DFT results

At the SevenNet-0 (machine-learned potential) level, LuYTi2O6 in P4/mmm shows a ΔE_f of -2.92 eV/atom. According to GGA-PBEsol, Au4AgIn2Sn in Pmm2 (-2.25% uniaxial strain along [100], other dimensions held) has a N(E) within ~0.2 eV of E_F of 0.319 states/eV per atom, a strain energy of 3.225 meV/atom and a uniaxial stress (tension positive) of -2.327 GPa. At the GGA-PBE level, Co2AlSi2 in P-3m1 (shear strain of +3.38% between the [11-20] and [0001] directions) shows an average distance from each atom to its closest neighbor of 2.291 angstrom, a min. Al–1NN distance of 2.386 angstrom and a maximum first-shell bond length around aluminum of 2.395 angstrom. According to r²SCAN, Sn2Ge5C in P3m1 has a theoretical density of 5.656 g/cm³, an average distance from each atom to its closest neighbor of 2.355 angstrom, a unit-cell edge length a of 3.960 angstrom, a c of 13.24 angstrom and an average distance from the C site to its 4 nearest neighbors of 2.285 angstrom. According to GW (G0W0@LDA), tetragonal perovskite lead titanate (+4.5% [110] uniaxial strain) has a calculated band gap of 2.98 eV. At the GGA-PBEsol level, PdNiGeSi in P4mm (biaxial ε_∥ = -1.6%, (100) plane) shows a V/N of 13.3 Å^3/atom. At the AM05 level, CrTaN2 in P4/mmm shows a net magnetization of 0.57 μ_B/atom. According to GGA-PBEsol, Ru6Ge2Si in P-6 (lattice fixed to that of Pd6Ge2Si) has a net magnetization of 0.16 μ_B/atom. At the WC level, Cd3WS6 in Fm-3m shows a N(E) within ~0.2 eV of E_F of 0.813 states/eV per atom. According to GGA-PBEsol, vanadium aluminum carbide MAX phase has a ΔE_f of -0.58 eV/atom. In experiments on it, the formation enthalpy is -188 kJ/mol (give or take 0.037, at 298 K, from a reaction's equilibrium temperature). According to GGA-PBE, zinc metastannate in P2/c has a ΔE_f of -1.35 eV/atom. At the GGA-PBEsol level, CeLaRu4 in F-43m (at 8 GPa) shows a V/N of 17.0 Å^3/atom. According to GGA-PBEsol, ilmenite-type MnSnO3 in R-3 (at 3 GPa) has a V/N of 11.7 Å^3/atom. Experimentally, MnSnO3 (R-3) at ambient pressure has a volume of 12.02 Å³/atom (diffraction). At the vdW-DF-cx level, C15 CaAl2 (at a pressure of 2 GPa) shows a V/N of 20.4 Å^3/atom. Experiment gives CaAl2 (Fd-3m) at ambient pressure a volume of 21.49 Å³/atom (diffraction). According to DFT-LDA, ordered In0.5Ga0.25Al0.25Sb in R3m has a ΔE_f of -0.10 eV/atom. According to r²SCAN, TiWGe in P-62m has a N(E) within ~0.2 eV of E_F of 0.788 states/eV per atom.